Computed values

Compound	Case	Theory	Remark	Result	measured
body-centered cubic Na	-	LDA	doubtful	density of states within about 0.4 eV of the Fermi energy 0.502 states/eV per atom	-
orthorhombic InAgS$_{2}$ (010) surface	8.2 Å film	WC	-	calculated minimum direct band gap 1.262 eV	bulk InAgS2 (Pna21): band gap = 2.01 eV (10 K, photoluminescence)